Calculated properties

We ran PBEsol on PtIrGeSi [No. 99] (on the lattice of PtNiGeSi) and found that its DOS near EF (about ±0.2 eV) is 0.366 states/eV per atom and its Fermi-surface average of vF is 5.466 10⁵ m/s.

We ran PBEsol on TiWSi4 [Amm2] (-2.4% uniaxial strain along [001]) and found that its DOS near EF (about ±0.2 eV) is 0.491 states/eV per atom, its energy relative to the unstrained structure is 5.861 meV per atom and its σ (uniaxial, tension positive) is -5.997 GPa.

We ran optB88-vdW on Ti2PtPdSi4 [No. 6] (-1% uniaxial strain along [010]) and found that its DOS near EF (about ±0.2 eV) is 0.431 states/eV per atom.

We ran PBEsol on NbMo3 [No. 65] and found that its DOS near EF (about ±0.2 eV) is 0.501 states/eV per atom, its Fermi-surface average of vF is 7.163 10⁵ m/s, its isotropic shear modulus μ (Hill approximation) is 109.6 GPa, its modulus of elasticity (Hill average) is 287.7 GPa, its Voigt-Reuss-Hill Poisson ratio ν_VRH is 0.312 and its polycrystalline longitudinal sound velocity is 6.337 km/s.

We ran LDA on CaAg [No. 63] (+0.5% biaxial strain in the (001) plane) and found that its DOS near EF (about ±0.2 eV) is 0.573 states/eV per atom and its Fermi-surface average of vF is 5.579 10⁵ m/s.

When ZrHf3Si4 [Pmm2] is calculated with PBEsol, the DOS near EF (about ±0.2 eV) is 0.458 states/eV per atom.

Experiment gives TiN (Fm-3m) a shear modulus of 176.2 GPa, a Young's modulus of 440 GPa, a C11 of 631 GPa (cubic) and a C12 of 165 GPa (cubic). When TiN is calculated with PBEsol, the DOS near EF (about ±0.2 eV) is 0.404 states/eV per atom, the Fermi-surface average of vF is 7.331 10⁵ m/s, the isotropic shear modulus μ (Hill approximation) is 200.5 GPa, the modulus of elasticity (Hill average) is 492.9 GPa, the elastic modulus C11 is 646.3 GPa and the elastic modulus C12 is 132.0 GPa.

When CSi3 [R3m] is calculated with RPBE, the DOS near EF (about ±0.2 eV) is 0.174 states/eV per atom and the Fermi-surface average of vF is 6.460 10⁵ m/s.

When T′-phase La2CuO4 is calculated with AM05 (remark: doubtful), the DOS near EF (about ±0.2 eV) is 0.120 states/eV per atom.

We ran PBE on PdAuAgIn [No. 216] (-1.5% biaxial strain in the (111) plane) and found that its DOS near EF (about ±0.2 eV) is 0.300 states/eV per atom and its Fermi-surface average of vF is 12.15 10⁵ m/s.

We ran LDA on HfWN2 [P-6m2] and found that its DOS near EF (about ±0.2 eV) is 0.329 states/eV per atom and its Fermi-surface average of vF is 2.740 10⁵ m/s.

When Ni (Fm-3m) is measured, the ordered moment is 0.62 μB (for Ni, neutron scattering) and the plasma energy is 4.88 eV (Drude fit by eye to infrared optical constants). When Ni (Fm-3m) is measured, the product of resistivity and mean free path is 18.3 10⁻¹⁶ Ω m² (film, 295 K, by Fuchs' model, Fuchs-Sondheimer fit of resistivity against thickness). When Ni is calculated with PBE, the DOS near EF (about ±0.2 eV) is 1.658 states/eV per atom, the Fermi-surface average of vF is 2.870 10⁵ m/s, the electron spin polarization in an energy window around EF is -79.17 %, the largest local spin magnetic moment μ_spin is 0.721 Bohr magnetons, the direction-averaged Drude plasma frequency is 7.079 eV and the ρ × λ (directional average) is 4.161 10⁻¹⁶ Ω m².

When IrNiGe [No. 194] is calculated with PBEsol, the DOS near EF (about ±0.2 eV) is 0.514 states/eV per atom.

We ran PBE on RuIr [No. 221] (on the lattice of RuTa) (remark: doubtful) and found that its DOS near EF (about ±0.2 eV) is 1.517 states/eV per atom and its Fermi-surface average of vF is 4.314 10⁵ m/s.

We ran revTPSS on BiSbSeTe2 [No. 44] and found that its DOS near EF (about ±0.2 eV) is 0.629 states/eV per atom.

We ran PBE on Fe3Rh3AsP2 [Pm] (+2.25% uniaxial strain along [010]) and found that its DOS near EF (about ±0.2 eV) is 0.662 states/eV per atom, its electron spin polarization in an energy window around EF is -73.89 %, its largest local spin magnetic moment μ_spin is 2.476 Bohr magnetons, its energy relative to the unstrained structure is 1.749 meV per atom and its σ (uniaxial, tension positive) is 2.319 GPa.

When TiAlN2 [No. 156] is calculated with LDA, the DOS near EF (about ±0.2 eV) is 0.215 states/eV per atom.

We ran LDA on TiTaN2 [R-3m] and found that its DOS near EF (about ±0.2 eV) is 0.432 states/eV per atom and its Fermi-surface average of vF is 7.924 10⁵ m/s.

We ran revPBE on TaWNi6 [No. 187] and found that its DOS near EF (about ±0.2 eV) is 0.581 states/eV per atom.

When Hf3V2N5 [No. 71] (on the lattice of Ti3V2N5) is calculated with PBEsol, the DOS near EF (about ±0.2 eV) is 0.584 states/eV per atom.

When TaAg [No. 129] (on the lattice of ZrAg) is calculated with r2SCAN, the DOS near EF (about ±0.2 eV) is 0.807 states/eV per atom and the Fermi-surface average of vF is 4.165 10⁵ m/s.

When Pd4ZnPb [No. 187] (on the lattice of Ni4ZnPb) is calculated with optB88-vdW, the DOS near EF (about ±0.2 eV) is 0.320 states/eV per atom.

In experiments on unstrained KMnP (P4/nmm), the ordered moment is 3.96 μB (powder, for Mn, 12 K, neutron diffraction). When KMnP [P4/nmm] (+3% biaxial strain in the (001) plane) is calculated with PBE (remark: not the ground state), the DOS near EF (about ±0.2 eV) is 0.859 states/eV per atom, the electron spin polarization in an energy window around EF is -54.18 %, the largest local spin magnetic moment μ_spin is 1.697 Bohr magnetons, the energy relative to the unstrained structure is 10.65 meV per atom and the average in-plane stress (tensile positive) is 2.148 GPa.

We ran PBEsol on Pb2TeS [No. 69] (at 4 GPa) and found that its DOS near EF (about ±0.2 eV) is 0.331 states/eV per atom.

When dhcp Pd [No. 194] is calculated with LAK, the DOS near EF (about ±0.2 eV) is 2.270 states/eV per atom and the Fermi-surface average of vF is 2.099 10⁵ m/s.

When AuGaTe2 [No. 164] (on the lattice of AuAlTe2) is calculated with r2SCAN, the DOS near EF (about ±0.2 eV) is 0.420 states/eV per atom and the Fermi-surface average of vF is 7.484 10⁵ m/s.

When CaPt5 [P6/mmm] is calculated with PBE, the DOS near EF (about ±0.2 eV) is 0.573 states/eV per atom.

When GeSi2C2Sn [Imm2] is calculated with r2SCAN, the DOS near EF (about ±0.2 eV) is 0.234 states/eV per atom.

When V2OTeI2 [No. 99] (at 8 GPa) is calculated with LDA, the DOS near EF (about ±0.2 eV) is 0.670 states/eV per atom.

When Fe2CoPd [No. 187] is calculated with LDA, the DOS near EF (about ±0.2 eV) is 1.258 states/eV per atom, the Fermi-surface average of vF is 2.275 10⁵ m/s, the electron spin polarization in an energy window around EF is -63.89 % and the largest local spin magnetic moment μ_spin is 2.632 Bohr magnetons.

When eta2-AlCu (+2.4% biaxial strain in the (100) plane) is calculated with PBE, the DOS near EF (about ±0.2 eV) is 0.226 states/eV per atom, the energy relative to the unstrained structure is 10.26 meV per atom and the average in-plane stress (tensile positive) is 4.810 GPa.

When TiCoAl2 [No. 47] (on the lattice of TiCoCu2) is calculated with PBE, the DOS near EF (about ±0.2 eV) is 0.666 states/eV per atom, the Fermi-surface average of vF is 3.077 10⁵ m/s, the direction-averaged Drude plasma frequency is 4.492 eV and the ρ × λ (directional average) is 9.676 10⁻¹⁶ Ω m².